Calculated properties

L12 HfIr3; vdW-DF-cx; volume: 15.2 Å³ per atom [measured: volume = 15.13 Å³/atom (diffraction)]
SrCdO2 (space group P4/mmm), on the lattice of CaCdO2; HSEsol+SOC; theoretical band gap: 1.64 eV